First-principles data

crystal, space group, case, method, remark, result, expt.
rock-salt ScN, Fm-3m, -, DFT-PBE, -, lattice constant a 4.518 Å; density 4.247 g/cm³; mean distance to the nearest neighbour 2.259 Å; mean distance from Sc to its 6 nearest neighbours 2.259 Å, "a = 4.509 Å (diffraction), density 4.34 g/cm³ (NaCl type, 298 K)"
In2GaN3, P3m1, "Pb substituting for In (site 4 of 4), 25% Pb", PBEsol+D3, -, theoretical gap between filled and empty levels 0.000 eV, -
MnP-type NiGe, -, -, PET-OMat-S (machine-learned potential), -, volume 13.6 Å³/atom, volume 13.40 Å³/atom (diffraction)
ordered NiGe0.5Si0.5, Pmn21, "(100) facet, t_film = 6.8 Å", SevenNet-0 (machine-learned potential), -, surface energy 1.27 J/m2, -
rutile TiO2, P42/mnm, "(100) facet, t_film = 11.6 Å", optB86b-vdW, doubtful: it includes the strain energy of another functional's geometry, surface energy 1.06 J/m2, "TiO2 (rutile, P42/mnm): mean surface energy 2.2 J/m² (calorimetry)"
AgCoAl, I4mm, "(110) surface, 8.2 Å film", DFT-r2SCAN, -, surface energy 1.70 J/m2, -
HPbOBr, Pnma, "(100) facet, t_film = 3.6 Å", DFT-r2SCAN, -, electron affinity 3.11 eV, -
Ru2RhPt, P3m1, "Co at the Ru position (next to 3 Pt and 9 Ru), 25% Co-doped", DFT-PBEsol, -, lattice constant a 2.692 Å; lattice constant c 17.23 Å; mean distance from the doped site to its 12 nearest neighbours 2.627 Å; change in volume per atom -2.141 %, -
W2MoTaN4, P3m1, "(11-20) facet, t_film = 4.3 Å", DFT-PBEsol, -, theoretical band gap 0.00 eV, -
Mg2ZnSiO5, Cmme, -, DFT-PBE, -, hole mass (harmonic mean over directions) 1.701 m_e, -
Sc3TaO7, C2221, -, PBEsol0, -, theoretical band gap 5.70 eV, -
MgZn5S3Te3, Pm, -, DFT-r2SCAN, -, lattice constant a 7.127 Å; lattice constant b 4.114 Å; lattice constant c 9.993 Å, -
InGaAsP, P3m1, "(11-20) facet, t_film = 6.2 Å", DFT-PBEsol, -, electron affinity 4.30 eV, -
ordered W0.75Mo0.25Si2, Cmmm, -, DFT-PBE, -, density of states within about 0.4 eV of the Fermi level 0.134 states/eV per atom, -
CaHfO2F2, R3m, -, HSE06@PBE, -, theoretical band gap 6.55 eV, -
Cd5ZnS3Se3, P3m1, "Cl at the S position (next to 4 Cd), 1 out of 9", DFT-r2SCAN, -, substitution energy 0.69 eV, -